At the HSE06@PBE level, HfSiC2 (space group R3m) shows a calculated smallest direct gap of 2.101 eV.
According to HSEsol, a (100)-oriented surface of AlB2N3 (space group Imm2) (t_film = 5.5 Å) has a calculated smallest direct gap of 4.242 eV.
At the PBE0@PBE level, WMoS4 (space group Pmma) shows a calculated smallest direct gap of 2.648 eV. Measurements on WMoS4 (alloy, P63/mmc) find a smallest direct gap of 1.92 eV (80 K, reflectance).
According to LDA, a 2D slab of GeSSe (space group P3m1) (1L) (remark: doubtful: the gap is so narrow that the bands may be crossed or inverted) has a calculated smallest direct gap of 0.691 eV.
According to HSE06@PBE, a slab cut parallel to the (11-20) plane of Ga2AlP2Sb (~8 Å thick, indexed on the ordered crystal's axes) has a calculated smallest direct gap of 1.856 eV.
At the HSE06 level, the (11-20) surface of SnSi5 (space group P3m1) (7.9 Å film, hydrogen-capped) shows a calculated smallest direct gap of 1.816 eV.
According to WC, Al2PAs (space group R3m) has a calculated smallest direct gap of 2.132 eV.
According to WC, a slab cut parallel to the (100) plane of Mg5ZnO6 (roughly 13 Å in thickness, outermost Mg sites occupied by Cd) has a calculated smallest direct gap of 0.542 eV.
At the PBE level, a (10-10)-oriented surface of hexagonal GaN (t_film = 11.2 Å) shows a calculated smallest direct gap of 1.524 eV. Experimentally, bulk GaN (hexagonal, P63mc) has a band gap of 3.4 eV.
According to PBE+D3(BJ), PbF4 (space group I4/mmm) has a calculated smallest direct gap of 2.131 eV.
At the PBE level, the (11-20) surface of Hf2PtNiGe2 (space group R3m) (4.2 Å film) shows a calculated smallest direct gap of 0.283 eV.
At the HSE06 level, In3GaP4 (space group Cm) shows a calculated smallest direct gap of 1.481 eV. In experiments on In0.75Ga0.25P (P63mc), the band gap is 1.6 eV (nanostructure, 10 K, photoluminescence assigned to band-to-band emission).
According to AM05, a (110)-oriented surface of SiGe (space group C2/c) (9.9 Å film with H-terminated surfaces) has a calculated smallest direct gap of 1.769 eV.
According to PBEsol, a (001)-oriented surface of wolframite-type ScTaO4 (t_film = 10.3 Å) has a calculated smallest direct gap of 3.273 eV.
At the HSE06 level, a (001)-oriented surface of rock salt SnSe (space group Fm-3m) (t_film = 15.0 Å) shows a calculated smallest direct gap of 0.369 eV. Experiment gives bulk SnSe (orthorhombic layered Pmcn, Pnma) a smallest direct gap of 1.05 eV (300 K, polarised white-light reflection/transmission).
According to HSE06@PBE, a (110)-oriented surface of orthorhombic tridymite (SiO2) (space group C2221) (t_film = 4.4 Å) has a calculated smallest direct gap of 7.243 eV. Experimentally, bulk SiO2 (P42/mnm) has an optical gap of 8.75 eV (single crystal, 290 K, optical absorption threshold).